Computed values

According to GGA-PBEsol, a sheet of Hf3S2Se2Te2 has a lattice constant a of 3.705 Å, a lattice constant b of 19.33 Å and a height between the outermost atoms of 3.859 Å.
At the r2SCAN+D3(BJ) level, N substituting for O in α-SnO [P4/nmm] (5% N) shows a lattice constant a of 3.780 Å, a lattice constant c of 4.755 Å, a mean distance from the doped site to its 4 nearest neighbours of 2.159 Å and a change in volume per atom of -1.473 %.
According to PBE+D3(BJ), hafnium(IV) selenide [P-3m1] (-1.5% biaxial strain in the (0001) plane) has a lattice constant a of 3.660 Å and a lattice constant c of 6.117 Å. Measurements on unstrained HfSe2 (CdI2 type, P-3m1) find a = 3.748 Å.
According to GGA-PBE, Mo substituting for Cr in HfZr2CrN4 [R3m] (1 in 4) has a lattice constant a of 3.210 Å, a lattice constant c of 30.35 Å, a mean distance from the doped site to its 6 nearest neighbours of 2.225 Å and a change in volume per atom of 1.129 %.
According to GGA-PBEsol, C_{N} (site 3 of 3) in yttrium scandium nitride YSc4N5 [R-3m] (doped with 6.67% carbon) has a lattice constant a of 3.230 Å, a lattice constant c of 39.47 Å, a mean distance from the doped site to its 6 nearest neighbours of 2.286 Å and a change in volume per atom of 0.771 %.
According to r²SCAN, Ga2AsSb [R3m] has a lattice constant a of 4.178 Å and a lattice constant c of 40.93 Å.
At the GGA-PBEsol level, ordered In0.5Ga0.5Te [R-3m] shows a lattice constant a of 4.244 Å and a lattice constant c of 20.68 Å.
At the PBE+D3(BJ) level, 1T-platinum(IV) selenide [P-3m1] (-1.5% biaxial strain in the (0001) plane) shows a lattice constant a of 3.715 Å and a lattice constant c of 4.934 Å. In experiments on unstrained PtSe2 (1T, P-3m1), a = 3.728, c = 5.081 Å.